According to MACE-MPA-0 (machine-learned potential), La₃NbO₇ (lanthanum niobium oxide) [Cmcm, No. 63] has a volume of 15.2 Å³/atom. In experiments on it, the volume is 15.01 Å³/atom (diffraction).
At the rev-vdW-DF2 level, PbBi₂Te₂Se₂ [P2/m, No. 10] (remark: doubtful: the gap is so narrow that the bands may be inverted) shows a hole mass (harmonic mean over directions) of 0.136 m_e.
At the PBEsol level, the Cr-Ga-Al compound CrGaAl₂ [I4/mmm, No. 139] shows a volume of 14.0 Å³/atom.
At the SOGGA11 level, Mn2Ni3Au3 [Pmmm] shows a formation energy of -0.16 eV/atom.
At the PBEsol level, Cs₂LiCrBr₆ (cesium lithium chromium bromide) [P3̄m1, No. 164] (parallel (FM) spin order) shows a lattice constant a of 7.445 Å, a lattice constant c of 6.332 Å, a density of 4.393 g/cm³ and a mean distance to the nearest neighbour of 2.761 Å.
According to r2SCAN, In4AlP3As2 [I-4m2] has a hole mass (harmonic mean over directions) of 0.173 m_e, a shear modulus (Hill average) of 35.32 GPa, a Young's modulus (Hill average) of 90.24 GPa, an elastic constant C11 of 122.8 GPa and an elastic constant C12 of 28.46 GPa.
At the r2SCAN level, CaRhSe₃ (calcium rhodium selenide) [Cmcm, No. 63] shows a formation energy of -1.03 eV/atom.
According to rMS-RPBEl, CaCu₃Si₂ (calcium copper silicide) [P6/mmm, No. 191] has a formation energy of -0.18 eV/atom.
According to HSE06+D3(BJ), ZrTeS₄ [P2/m, No. 10] has a theoretical band gap of 1.49 eV.
At the HSE06 level, Hf3Nb3Pt2 [Pmm2] shows a density of states within about 0.2 eV of the Fermi level of 0.398 states/eV per atom.
According to HSE06, GaCoF₆ (gallium cobalt fluoride) [R3̄, No. 148] (-1.5% uniaxial deformation along [0001]) has a magnetic moment of 0.50 μB/atom.
According to r2SCAN, MgCd₂Hg₂S₅ (magnesium cadmium mercury sulfide) [R3m, No. 160] (under 8 GPa pressure) has an electron effective mass of 0.13 m_e.
At the MACE-MPA-0 (machine-learned potential) level, MnMoSe₃Te [Pm, No. 6] (remark: doubtful: it includes the strain energy of another functional's geometry) shows a formation energy of -0.41 eV/atom.
At the HSE06 level, MgAg₂GeSe₄ [I4̄2m, No. 121] shows a theoretical smallest direct gap of 1.222 eV.
According to PBEsol, the Ta-Rh compound Ta₄Rh [I4/m, No. 87] has a volume of 16.8 Å³/atom.
At the r2SCAN level, the Rh-Pt compound Rh₂Pt₇ [Fmmm, No. 69] shows a lowest optical phonon at the zone centre (negative if imaginary) of 99.67 cm⁻¹.
At the r2SCAN level, Al7P2As3Sb2 [R3m] shows a density of 3.564 g/cm³, a mean distance to the nearest neighbour of 2.452 Å, a lattice constant a of 4.070 Å, a lattice constant c of 70.06 Å and a mean distance from the Al site to its 4 nearest neighbours of 2.498 Å.
According to SCAN+rVV10, Mg₂Zn₂S₃Se [R3m, No. 160] has a hole mass (harmonic mean over directions) of 0.636 m_e and a median energy of the optical transitions of 6.918 eV.
According to HISS, CoZr₄N₅ (cobalt zirconium nitride) [I4/m, No. 87] (moments aligned ferromagnetically) has a magnetic moment of 0.23 μB/atom.
According to LDA, the W-Co-Ag compound W₃Co₄Ag [P3m1, No. 156] has a magnetic moment of 0.43 μB/atom.
According to OFR2, Cs₂SnBrI₃ [I4mm, No. 107] (remark: doubtful: it includes the strain energy of another functional's geometry) has a formation energy of -1.37 eV/atom.
At the r2SCAN level, Pt5NiCu4 [P4/mmm] shows a density of states within about 0.2 eV of the Fermi level of 0.759 states/eV per atom, a spin polarisation near the Fermi level of -24.82 % and a largest spin moment on one atom of 1.051 μB.
According to WC, the Ta-W-Mo compound Ta₃W₃Mo₂ [Immm, No. 71] (uniaxial [001] strain of +2.4%, laterally clamped) has a density of states within about 0.2 eV of the Fermi level of 0.502 states/eV per atom.
According to HSE06, Pb4SnS3Se2 [I4/mmm] (+2% uniaxial strain along [110]) has a lattice constant a of 4.298 Å, a lattice constant c of 30.05 Å, a density of 7.191 g/cm³, a mean distance to the nearest neighbour of 2.945 Å, a shortest distance from Sn to its first shell of neighbours of 2.966 Å and a longest distance from Sn to its first shell of neighbours of 3.072 Å.